We ran HSE06 on Na2LiRhH6 [Fm-3m] and found that its computed widest gap near the Fermi level is 4.226 eV and its computed gap between filled and empty levels is 4.226 eV.

We ran DD-r2SCANH on antimony incorporated on the selenium sublattice (site 3 of 3) in rhombohedral ZnCd₅S₃Se₃ [R3, #146] (1/12 substitution) (remark: doubtful) and found that its computed widest gap near the Fermi level is 0.889 eV and its computed gap between filled and empty levels is 0.889 eV.

When neutral lithium at an interstitial site in monoclinic Zn₄CdSe₄Te [Cm, #8] (supercell of 30 atoms) is calculated with HSE06, the computed widest gap near the Fermi level is 0.913 eV and the computed gap between filled and empty levels is 0.000 eV.

We ran r2SCAN on triclinic Ge₆SSe₂Te₃ [P1, #1] and found that its computed widest gap near the Fermi level is 0.485 eV and its computed gap between filled and empty levels is 0.485 eV.

We ran TPSSh on Rb4Sr8Bi4O19F [Fmmm] and found that its computed widest gap near the Fermi level is 1.719 eV and its computed gap between filled and empty levels is 0.000 eV.

When rhombohedral ScInO₃ [R3m, #160] is calculated with LDA, the computed widest gap near the Fermi level is 2.132 eV and the computed gap between filled and empty levels is 2.132 eV.

When rhombohedral calcium diiodide [R-3m, #166] is calculated with r2SCAN0, the computed widest gap near the Fermi level is 5.605 eV and the computed gap between filled and empty levels is 5.605 eV. Measurements on CaI2 (P-3m1) find a band gap of 6.0 eV.

We ran N12-SX on a neutral Ga vacancy in CdGa2SiO6 [P-3m1] (40-atom cell) and found that its computed widest gap near the Fermi level is 1.796 eV, its computed gap between filled and empty levels is 0.000 eV, its net spin moment of the cell is 3 μB and its largest spin moment on one atom is 0.791 μB.

When trigonal thallium aluminum molybdate [P-3m1, #164] is calculated with HSE06, the computed widest gap near the Fermi level is 5.567 eV and the computed gap between filled and empty levels is 5.567 eV.

When silicon incorporated on the phosphorus sublattice in trigonal ThNa₂P₂ [P-3m1, #164] (1/18 substitution) is calculated with r2SCANh, the computed widest gap near the Fermi level is 0.928 eV, the net spin moment of the cell is 1 μB and the largest spin moment on one atom is 0.188 μB.

When spinel GeCu₂O₄ is calculated with TPSSh (remark: not the ground state), the computed widest gap near the Fermi level is 1.578 eV, the computed gap between filled and empty levels is 1.578 eV and the largest spin moment on one atom is 0.684 μB. In the lab, it shows an ordered moment of 0.89 μB (for Cu, roughly, at 2 K, by neutron diffraction, on a powder).

We ran r2SCAN on antimony incorporated on the tin sublattice in ilmenite cadmium metastannate (1/8 substitution) and found that its computed widest gap near the Fermi level is 1.610 eV and its computed gap between filled and empty levels is 0.000 eV. In the lab, undoped CdSnO3 (ilmenite, R-3) shows a band gap of 3.07 eV.

We ran DD-r2SCANH on Pb3O4 [P42/mbc] and found that its computed widest gap near the Fermi level is 2.614 eV and its computed gap between filled and empty levels is 2.614 eV. In the lab, it shows a band gap of 2.14 eV (red lead).

We ran r2SCAN+rVV10 on hexagonal tungsten(IV) selenide [P-6m2, #187] and found that its computed widest gap near the Fermi level is 1.183 eV and its computed gap between filled and empty levels is 1.183 eV. Measurements on WSe2 (P-6m2) find an optical gap of 1.67 eV (film, 1 layer, photoluminescence).

We ran HSE06 on a neutral beryllium antisite on the zinc site in tetragonal ZnBeSe₂ [P-4m2, #115] (supercell of 32 atoms) and found that its computed widest gap near the Fermi level is 3.576 eV and its computed gap between filled and empty levels is 3.576 eV.

We ran HSE06 on a neutral missing calcium atom in rhombohedral rubidium calcium trichloride [R3c, #161] (supercell of 40 atoms) and found that its computed widest gap near the Fermi level is 6.044 eV, its computed gap between filled and empty levels is 0.000 eV, its net spin moment of the cell is 2 μB and its largest spin moment on one atom is 0.274 μB.

When a neutral missing iron atom in huntite-type Fe₃LaB₄O₁₂ (supercell of 40 atoms) is calculated with PBEsol+U (remark: not the ground state), the computed widest gap near the Fermi level is 1.469 eV and the computed gap between filled and empty levels is 0.000 eV.

When indium incorporated on the cadmium sublattice (site 1 of 2) in monoclinic Zn₃Cd₂MgO₆ [Pm, #6] (1/4 substitution) is calculated with LDA, the computed widest gap near the Fermi level is 0.273 eV and the computed gap between filled and empty levels is 0.000 eV.

We ran HSE06 on Se substituting for Te in KBiSTe [R3m] (1 in 7) and found that its computed widest gap near the Fermi level is 1.962 eV and its computed gap between filled and empty levels is 1.962 eV.

We ran HISS on double perovskite Ba2YSbO6 [Fm-3m] and found that its computed widest gap near the Fermi level is 7.094 eV and its computed gap between filled and empty levels is 7.094 eV.

We ran HSE06 on Zn substituting for Si in Ba3SiO5 [I4/mcm] (1 in 4) and found that its computed widest gap near the Fermi level is 3.929 eV, its computed gap between filled and empty levels is 0.810 eV, its net spin moment of the cell is 2 μB and its largest spin moment on one atom is 0.435 μB.

We ran HSEsol on a neutral Fe-on-Ta antisite in K3Ta2FeO9 [P-3m1] (30-atom cell) and found that its computed widest gap near the Fermi level is 0.457 eV, its computed gap between filled and empty levels is 0.000 eV, its net spin moment of the cell is 13 μB and its largest spin moment on one atom is 4.055 μB.

We ran HISS on tellurium incorporated on the vanadium sublattice in gurimite (barium orthovanadate) (12.5% Te doping) (remark: doubtful: the cells may differ in a second way, such as a distortion that only some of them made, so their differences needn't come from the stated change) and found that its computed widest gap near the Fermi level is 2.942 eV and its computed gap between filled and empty levels is 2.564 eV. Experimentally, undoped Ba3V2O8 (rhombohedral, R-3m) has an optical gap of 4.0 eV (fundamental absorption boundary, optical absorption).

We ran HISS on monoclinic AgCNS (remark: doubtful: it relaxed to a cell whose proportions differ from the given one's by over 8%) and found that its computed widest gap near the Fermi level is 4.154 eV and its computed gap between filled and empty levels is 4.154 eV. Experimentally, AgCNS (C2/c) has a band gap of 3.4 eV (powder, nanostructure, diffuse reflectance).